Computed values

trigonal Mg3Y3AuAgCu (P3), neutral B interstitial defect, 27-atom cell, from the pure elements / SevenNet-0 (machine-learned potential) / formation energy 0.46 eV
tetragonal Ta2Ni3 (P4/nmm), (110) surface, 8.9 Å film / optPBE-vdW / work function Φ 4.84 eV
rhombohedral ordered CaSn0.75Ge0.25N2 (R-3m), neutral vacancy on the Ca sublattice (site 1 of 2), 32-atom cell / r2SCAN meta-GGA / average outward movement of the atoms coordinating the defect site 0.135 Å / maximum change in position of a host atom 0.137 Å
monoclinic Hf3PtSe8 (C2/m), two-dimensional crystal, 2 layers / HSE06+D3 / cleavage energy E_cl 0.25 J/m2
Mg2PdGa8 (P4/mmm), neutral Ga vacancy (site 1 of 3), 33-atom cell, from the pure elements / HSE06 hybrid DFT (remark: doubtful: it includes the strain energy of another functional's geometry) / formation energy -0.21 eV
MgZn5Se4Te2 (P31m) / PET-OMAD-S (machine-learned potential) (remark: without LO-TO splitting) / highest-frequency Γ mode without LO–TO splitting 264 1/cm
monoclinic ordered Bi2Se0.5Te2.5 (C2/m), (010) surface, 4.3 Å film / HSE06 hybrid DFT / electron affinity (EA) 4.51 eV
YCu4P2 (P42/mnm), neutral Y vacancy, 28-atom cell / N12 / electronic DOS in a window of about ±0.4 eV centered on the Fermi energy 0.225 states/eV per atom
SrCu, film with its surfaces parallel to the (11-20) planes, about 8 Å thick, with Au for the outermost Cu / DFT (PBEsol) / work function Φ 3.04 eV
tetragonal Nb3Au (P4/mmm) / DFT-LDA / electronic DOS in a window of about ±0.4 eV centered on the Fermi energy 0.913 states/eV per atom
PdNi2P (Cmcm) / MVS / electronic DOS in a window of about ±0.2 eV centered on the Fermi energy 0.439 states/eV per atom
hexagonal Y10Ga3Bi3 (P-62m), Lu-for-Y substitution (next to 3 Bi, 2 Ga and 10 Y), 1 in 20 / r2SCAN meta-GGA / electronic DOS in a window of about ±0.4 eV centered on the Fermi energy 0.622 states/eV per atom
Tb2O2Te (I4/mmm) / DFT (PBEsol) / a 3.891 Å / c lattice constant 12.34 Å / D_calc 8.489 g/cm³ / average nearest-neighbor distance 2.467 Å / minimum atomic pair distance r_min 2.236 Å [lab value: a = 3.939 Å (X-ray diffraction)]
hexagonal ordered SnW0.5Mo0.5S4 (P-6m2), Cl-for-S substitution (site 2 of 4), 12.5% Cl / DFT-LDA (remark: doubtful) / total spin moment per cell 0.001 Bohr magnetons / largest single-site spin moment (m_max) 0.000 Bohr magnetons
tetragonal RuIr8 (I4/mmm), (110) surface, 22.9 Å film / HSE06 hybrid DFT / theoretical band gap E_g 0.00 eV
rhombohedral RuIrNi2Al4 (R-3m) / HISS / theoretical band gap E_g 0.00 eV
Mg8LaZn4 (I4/mmm), Al substituting for Zn (site 1 of 2), 1 in 16 / HSE12s (remark: doubtful) / electronic DOS in a window of about ±0.4 eV centered on the Fermi energy 0.278 states/eV per atom
tetragonal Ti4NiZn (P4/mmm), (110) surface, 8.4 Å film / r2SCAN+rVV10 (remark: doubtful: the cells may be in different spin or electronic states, so their differences needn't come from the stated change) / spin polarisation in the vicinity of the Fermi level 10.59 %
orthorhombic BaLa2O4 (Cmcm), P-for-O substitution (next to 2 Ba and 2 La), 6.25% P / HSE06 hybrid DFT / theoretical HOMO-LUMO energy gap ΔE_HL 1.214 eV / total spin moment per cell 1 Bohr magnetons / largest single-site spin moment (m_max) 0.608 Bohr magnetons
trigonal TaW3S5Se3 (P3m1), Mo-for-W substitution (site 1 of 3), 1 in 9 / BEEF-vdW (remark: doubtful: it includes the strain energy of another functional's geometry) / ΔE_sub -0.25 eV
monoclinic ordered Hf0.6Zr0.4S1.8Te0.2 (Cm), two-dimensional crystal, 1 layer / HSE06+D3 / electron affinity (EA) 4.90 eV
Rb4AuBr2Cl (P2/m) / r2SCAN meta-GGA / atomic volume 40.3 Å³ per atom
orthorhombic Sr3Pd2As3 (Cmcm), (010) surface, 11.2 Å film / HSE06 hybrid DFT / theoretical band gap E_g 0.00 eV
monoclinic Zn6S2SeTe3 (Cm) / r2SCAN meta-GGA / formation energy per atom -0.70 eV per atom
Zr2PdGa (P4/mmm), (110) surface, 10.7 Å film / DFT-LDA / work function Φ 4.08 eV
tetragonal LaCu2InGe (P4/nmm), (100) surface, 4.3 Å film / r2SCAN meta-GGA / average nearest-neighbor distance 2.598 Å / distance between the top and bottom atomic planes of the slab 2.386 Å / minimum atomic pair distance r_min 2.395 Å
A15 V3Co, Re-for-Co substitution, 1 in 8 / DFT (PBEsol) / electronic DOS in a window of about ±0.4 eV centered on the Fermi energy 0.979 states/eV per atom
Ca3SiO (Pm-3m), neutral Si vacancy, 40-atom cell / r2SCAN meta-GGA / average outward movement of the atoms coordinating the defect site 0.071 Å / maximum change in position of a host atom 0.071 Å
tetragonal Ru4PdSi5 (P4/mmm), (101) surface, 11.4 Å film / DFT-LDA (remark: doubtful: it includes the strain energy of another functional's geometry) / specific surface energy 2.61 J/m2
tetragonal Y2Cu7Al (P-4m2) / DFT (PBEsol) / electronic DOS in a window of about ±0.4 eV centered on the Fermi energy 0.521 states/eV per atom
rhombohedral Ba2CuZn (R3m), (11-20) surface, 8.9 Å film / DFT (PBEsol) / electronic DOS in a window of about ±0.2 eV centered on the Fermi energy 0.953 states/eV per atom
orthorhombic KGa3 (F222), Pb-for-Ga substitution (6-fold site), 1 in 18 / r2SCAN meta-GGA / ΔE_sub 0.99 eV